Calculated properties

Within LDA, Cd3Zn3C2Se2 (Cmm2) (remark: doubtful) is found to have a near-Fermi-level density of states (DOS, window half-width ≈ 0.2 eV) of 0.065 states/eV per atom.
Within LDA, LaNiIn2 (Cmmm) is found to have a near-Fermi-level density of states (DOS, window half-width ≈ 0.2 eV) of 0.707 states/eV per atom.
Within PBE, Mo3NbN4 (Cmmm) is found to have a near-Fermi-level density of states (DOS, window half-width ≈ 0.2 eV) of 0.620 states/eV per atom.
Mo3Fe3Al2C2 (P-4m2) (at 4 GPa) was studied in PBE, where its near-Fermi-level density of states (DOS, window half-width ≈ 0.2 eV) equals 0.803 states/eV per atom, its DOS spin polarization near E_F equals -19.17 % and its maximum local spin moment equals 1.656 μ_B.
NaAgH2O2 (Pm) was studied in PBE+D4, where its near-Fermi-level density of states (DOS, window half-width ≈ 0.2 eV) equals 0.039 states/eV per atom.
Experiment gives Co (cubic close-packed (fcc), nanocrystalline, Fm-3m) an ordered moment of 1.8 μB (film, 21.6 nm, for Co, 300 K, SQUID magnetometry). cobalt (Co) (Fm-3m) ((001) in-plane biaxial strain of +1.2%) was studied in PBEsol, where its near-Fermi-level density of states (DOS, window half-width ≈ 0.2 eV) equals 1.158 states/eV per atom, its mean carrier speed at the Fermi energy equals 3.729 10⁵ m/s, its DOS spin polarization near E_F equals -74.18 %, its maximum local spin moment equals 1.641 μ_B, its total energy per atom referenced to zero strain equals 2.414 meV/atom and its mean in-plane stress σ_∥ (positive = tensile) equals 3.084 GPa.
WCoGe (P-62m) (in the unit cell of WPdGe) was studied in BLYP, where its near-Fermi-level density of states (DOS, window half-width ≈ 0.2 eV) equals 1.077 states/eV per atom, its DOS spin polarization near E_F equals -25.88 % and its maximum local spin moment equals 0.899 μ_B.
YAu2P2 (I4/mmm) was studied in LAK, where its near-Fermi-level density of states (DOS, window half-width ≈ 0.2 eV) equals 0.397 states/eV per atom.